Calculated properties

DFT (r2SCAN) gives V_O[0] in black dioptase (CuSiO₃) (R3̄) a M_tot(with vacancy) − M_tot(pristine) of 0.00 μB.
DFT (r2SCAN) predicts that a (100)-oriented tetragonal Nb₃B₂ surface (P4/mbm) has a work function Φ of 3.8 eV. As measured, Nb3B2 (P4/mbm) has a work function of 3.3 eV (thermionic emission).
DFT (r2SCAN) predicts that YIn2Te4 (R-3m) has a calculated band gap of 0.0 eV.
DFT (r2SCAN) gives a (101̄0)-oriented hexagonal NiMoP₂ surface (P6₃/mmc) (no spin) a work function Φ of 5.0 eV.
hybrid DFT (HSE06) gives TiO₂-II (Pbcn) an atomic volume of 10 Å³/atom. In the lab, TiO2 (P42/mnm) shows a volume of 10.40 Å³/atom (diffraction).
r2SCAN+U+rVV10 gives monoclinic MnLiI₃ (C2/m) a formation energy from the elements of -1.0 eV per atom.
r2SCAN+U predicts that triclinic Ni₁₅CuSr₁₆O₄₈ (P1̄) (remark: the magnetic order is undecided) has a maximum magnetic moment on an individual atom of 0.42 μB, a volume magnetization μ0M of 0.01 T and an energy gain of the FM state over the most stable alternative spin configuration of 0.0 meV per magnetic atom.
a hydrogen-like model (on r2SCAN+rVV10's band mass) gives Naᵢ in monoclinic PdSiSe₃ (C2/m) (remark: a hydrogen-like estimate) a donor ionisation energy (EC − ED) of 0.08 eV and an ionization energy of the deepest defect level, measured from the nearer band edge of 0.08 eV.